We ran PBE on MgCdZn₄S₄Se₂ (#21) and found that its volume is 23 A^3/atom. As measured, HfCl4 (P2/c) has a volume of 27.35 Å³/atom (diffraction). We ran LDA on HfCl₄ (#13) and found that its volume is 24 A^3/atom. Experiment gives GaP (F-43m) a volume of 20.24 Å³/atom (diffraction). We ran PET-OMAD-S (machine-learned potential) on 3C-GaP and found that its volume is 20 A^3/atom. When CdSnS₃ (#148) is calculated with MACE-MPA-0 (machine-learned potential), the volume is 23 A^3/atom. Experiment gives NbC (Fm-3m) a volume of 11.16 Å³/atom (diffraction). We ran MEAM (force field) on rock-salt NbC and found that its volume is 12 A^3/atom. In experiments on Nb3In (Pm-3n), the volume is 18.64 Å³/atom (diffraction). When Nb3In (Pm-3n) is calculated with PET-MAD-S 1.6 (machine-learned potential), the volume is 19 A^3/atom. We ran PBEsol on CoNiGeSi (#4) and found that its volume is 11 A^3/atom. Experiment gives NiTi2 (Fd-3m) a volume of 14.94 Å³/atom (diffraction). When NiTi₂ (#225) is calculated with EAM (force field), the volume is 18 A^3/atom.